Experiment gives MoB (I41/amd) a formation enthalpy of -104 kJ/mol (at 298 K). According to r2SCAN meta-GGA, MoB in P-6m2 has a ΔH_f of 0.09 eV atom⁻¹.

At the r2SCAN meta-GGA level, InAsF₆ in R-3 shows a ΔH_f of -2.25 eV atom⁻¹.